Computed values

GW (G0W0@PBE) gives rock-salt rubidium bromide (under an applied pressure of 4 GPa) a calculated band gap of 7.10 eV. Experimentally, RbBr (rocksalt, Fm-3m) at ambient pressure has a band gap of 7.4 eV.
modified Tersoff (force field) gives lonsdaleite elemental silicon (uniaxial [1$\bar{1}$00] strain of +1%, laterally clamped) (remark: without LO-TO splitting) a highest zone-center phonon frequency of 615 cm-1. In experiments on unstrained Si (4-layer polytype, P63/mmc), the highest zone-centre phonon is 516 cm⁻¹ (powder, Raman at room temperature).
DFT (PBE) gives ordered NiS$_{0.5}$Se$_{0.5}$ (R$\bar{3}$m, no. 166) a density of states within about 0.4 eV of the Fermi level of 0.752 states/eV per atom.
GW (G0W0@PBE) predicts that ordered AlAs$_{0.5}$Sb$_{0.5}$ (R3m, no. 160) has a calculated band gap of 1.32 eV.
DFT (PBE) predicts that AuIn2 (Fm-3m) (remark: doubtful) has a density of 9.460 g/cm³. Experiment gives AuIn2 (Fm-3m) a density of 10.3 g/cm³.
DFT (PBEsol) predicts that θ-CuGa2 (P4/mmm) (+3% biaxial strain in the (001) plane) has a lowest optical phonon at the zone centre (negative if imaginary) of 71.49 cm⁻¹.
DFT (PBE) gives Sr2SnTiO6 (Pmm2) a calculated smallest direct gap of 2.944 eV.
PBEsol+D3 predicts that cubic sodium magnesium trifluoride has a volume of 12.1 Å³/atom. In experiments on NaMgF3 (Pnma), the volume is 11.18 Å³/atom (150 K, diffraction).
PET-OMat-S (machine-learned potential) gives K$_5$AgS$_3$ (P$\bar{6}$2m, no. 189) (+1.5% (0001) biaxial strain, out-of-plane dimension fixed) an energy relative to the unstrained cell of 2.468 meV/atom and a mean in-plane stress, positive in tension of 0.752 GPa.
DFT (PBEsol) predicts that NiCoAl$_2$ (P4/mmm, no. 123) (fixed RuCoAl$_2$ cell) has a mean distance to the nearest neighbour of 2.510 Å and a mean distance from the Ni site to its 8 nearest neighbours of 2.535 Å.
MACE-MPA-0 (machine-learned potential) predicts that ordered Ba$_{0.5}$Sr$_{0.5}$TiO$_3$ (Pm, no. 6) has a formation energy of -3.26 eV/atom.
DFT (PBE) gives Be$_4$PdZn (F$\bar{4}$3m, no. 216) a volume of 9.9 Å³/atom.